Cu2SnTe3 in No. 8 / DFT-PBEsol / average volume per atom: 28.2 A^3/atom
BeZnS2 in P-4m2, Te substituting for S, 1 in 16 / DFT-PBEsol / calculated largest Eg near the Fermi energy: 2.418 eV / calculated HOMO-LUMO gap: 2.418 eV
Ca2NBr in R-3m / DFT-r2SCAN / enthalpy of formation: -1.70 eV atom⁻¹
Ti2Te in No. 12, (100)-oriented surface, slab thickness = 14.1 Å / vdW-DF-C09 (remark: doubtful: it includes the strain energy of another functional's geometry) / E_surf: 0.99 J/m2
SrPd2AsP3 in No. 44 / DFT-r2SCAN (remark: doubtful: the cell and its end members may not have kept one structure) / alloy formation enthalpy from the I4/mmm parent compounds SrPd2P4 and SrPd2As4: 17.46 meV/atom
PtCo5Al6 in No. 65 / DFT-PBEsol / magnetic moment: 0.12 μB/atom
Sc2NiGa in No. 123, Ni_Ga⁰, 32 atoms per supercell, pure elements as reference / DFT-r2SCAN / formation energy E_f: 0.54 eV
ZrReSe4 in C2/m / rVV10 (remark: without LO-TO splitting) / highest optical phonon frequency at Γ: 267 cm⁻¹
CaRh2Si2 in I4/mmm, Ge substituting for Si, 1 in 10 / optB88-vdW (remark: doubtful: it includes the strain energy of another functional's geometry) / substitution energy: 0.48 eV
BaIrGaO6 in P312 / DFT-PBEsol / elastic constant C33: 91.94 GPa / elastic constant C44: 29.86 GPa / νH: 0.344 / isotropic aggregate VP: 4.531 km s⁻¹ / shear sound speed (polycrystalline): 2.207 km s⁻¹ / Debye temperature from elastic constants: 302.0 K
V4FeCo3Pt2Ni6 in No. 5 / MACE-MPA-0 (machine-learned potential) / bulk modulus B: 210 GPa
GaAl2N3 in No. 129, Al_Ga⁰, 48-atom simulation cell / DFT-PBEsol / calculated largest Eg near the Fermi energy: 2.370 eV / calculated HOMO-LUMO gap: 2.370 eV; vs experiment: GaAl2N3 (alloy, P63mc): band gap = 4.87 eV (film, optical transmittance and reflectance)
LaScGa6 in No. 123 / DFT-r2SCAN / DOS within ~0.4 eV of EF: 0.414 states/eV per atom
Co4NiCu in No. 156 / DFT-r2SCAN / bulk modulus B: 209 GPa
Ni3Ge in Pmmn / DFT (LDA) (remark: doubtful: it includes the strain energy of another functional's geometry) / enthalpy of formation: -0.26 eV atom⁻¹; vs experiment: Ni3Ge (Pm-3m): formation enthalpy = -0.303 eV/atom
SrAu2AgAl2, (11-20) film, about 9 Å thick, with Li for the outermost Ag / DFT-r2SCAN (remark: doubtful) / DOS within ~0.2 eV of EF: 0.548 states/eV per atom
Ca6Pd2Ge in P-62m, (10-10) surface, 13.4 Å film / DFT-HSE06 (remark: doubtful: it includes the strain energy of another functional's geometry) / E_surf: 0.56 J/m2
MgCo2P2 in Fmmm / LDA (VWN) / DOS within ~0.4 eV of EF: 0.555 states/eV per atom
ordered Mg0.5Zn0.5Ag in No. 225, (110)-oriented surface, slab thickness = 4.5 Å / DFT-r2SCAN / work function φ: 3.98 eV
NiCu2Zn3 in No. 164 / BEEF-vdW / DOS within ~0.4 eV of EF: 0.357 states/eV per atom
magnesium tetraboride in No. 62, Ag_Mg, substitution level 1/8 / DFT-PBEsol / substitution energy: 2.18 eV
SrFe2P4 in No. 139 / DFT-HSE06 (remark: doubtful: the average over energy may be far from the value at the Fermi level itself, and can even change the other way) / DOS within ~0.4 eV of EF: 0.383 states/eV per atom
BaMgBiH in P3m1 / DFT-PBEsol / orientationally averaged effective hole mass (harmonic average): 0.382 m0 / GH: 23.45 GPa / Young's modulus (Voigt–Reuss–Hill average): 56.86 GPa / elastic constant C11: 82.54 GPa / elastic constant C12: 27.34 GPa
Mg4PdBi in No. 15, (001)-oriented surface, slab thickness = 10.5 Å / DFT-r2SCAN / work function φ: 3.67 eV